tetragonal CoBa2Si2O7
functional: r²SCAN
bulk modulus: 93 GPa

TbVO4 (I41/amd)
functional: r²SCAN
bulk modulus: 143 GPa
experimental value: bulk modulus = 122 GPa (zircon, powder, 300 K, high-pressure synchrotron XRD)

gadolinium iron borate (P3_121)
functional: r²SCAN+U
bulk modulus: 161 GPa

CuGe7As8Te20 (P1)
functional: r²SCAN+rVV10
bulk modulus: 34 GPa

NiFe2O4 (P4122)
functional: r²SCAN+rVV10
bulk modulus: 203 GPa
experimental value: NiFe2O4 (Fd-3m): bulk modulus = 198.2 GPa (single crystal, from measured single-crystal elastic constants)

YLuO3 (P6_3cm)
functional: r²SCAN
bulk modulus: 148 GPa

GaPd2La (Pnma)
functional: PBEsol
bulk modulus: 107 GPa

AgCuHgGeTe4 (I-4)
functional: r²SCAN+rVV10
bulk modulus: 51 GPa

Bi16Sc15ZrS48 (R3)
functional: r²SCAN
bulk modulus: 64 GPa

Zr7TcO16 (P1)
functional: r²SCAN
bulk modulus: 156 GPa

Au11Cu54 (P-6)
functional: r²SCAN
bulk modulus: 156 GPa

Ta12Ca7BaO38 (R3)
functional: r²SCAN
bulk modulus: 90 GPa

trigonal Ti5Na4O12
functional: r²SCAN+rVV10
bulk modulus: 151 GPa

Ir2Hf3Y (Fd-3m)
functional: r²SCAN
bulk modulus: 121 GPa

PtCuAsS2 (Cmc2_1)
functional: r²SCAN
bulk modulus: 119 GPa

MnP-type NiSi (Pnma)
functional: PBEsol
bulk modulus: 184 GPa
experimental value: bulk modulus = 165 GPa (powder, 300 K, synchrotron X-ray diffraction in a diamond anvil cell)